Simulation summary

## Ge2C (Imm2, no. 44)
r2SCAN meta-GGA results
atomic volume: 15.0 Å3/atom

## TiB (Cmcm)
DFT-LDA results
atomic volume: 10.1 Å3/atom
measured: TiB (Pnma): volume = 10.67 Å³/atom (diffraction)

## V4NiZn5O16 (C2/m, no. 12)
r2SCAN meta-GGA results
atomic volume: 11.0 Å3/atom

## SrPdAg4 (F-43m)
optB86b-vdW results
atomic volume: 19.9 Å3/atom

## Rh2PtSc (P4/mmm, no. 123), at a pressure of 10 GPa
GGA-PBEsol results
atomic volume: 14.2 Å3/atom

## lead monoxide (Imm2, no. 44)
MACE-MPA-0 (machine-learned potential) results
atomic volume: 22.5 Å3/atom
measured: PbO (P4/nmm): volume = 19.84 Å³/atom (diffraction)

## Si3C (Pmn21, no. 31)
GFN1-xTB (tight binding) results
atomic volume: 16.1 Å3/atom

## Al2InBN4 (P-42m, no. 111)
SCAN results
atomic volume: 10.2 Å3/atom